Computed values

magnesium monosulfide in P63mc, no. 186 / rVV10 / volume per atom 23.0 Å^3/atom [experiment: MgS (Fm-3m): volume 17.61 Å³/atom (diffraction)]
ordered ZrSe1.5S1.5, free-standing 2D crystal / DFT (PBE) / calculated E_gap 0.58 eV
epsilon-Cu3Sn in Pmmn, no. 59, at 3 GPa / PET-OMat-S (machine-learned potential) / volume per atom 14.1 Å^3/atom [experiment: Cu3Sn (Pmmn) at ambient pressure: volume 14.05 Å³/atom (diffraction)]
cubic perovskite lead titanium oxide / GW (G0W0 from PBE) / calculated E_gap 2.82 eV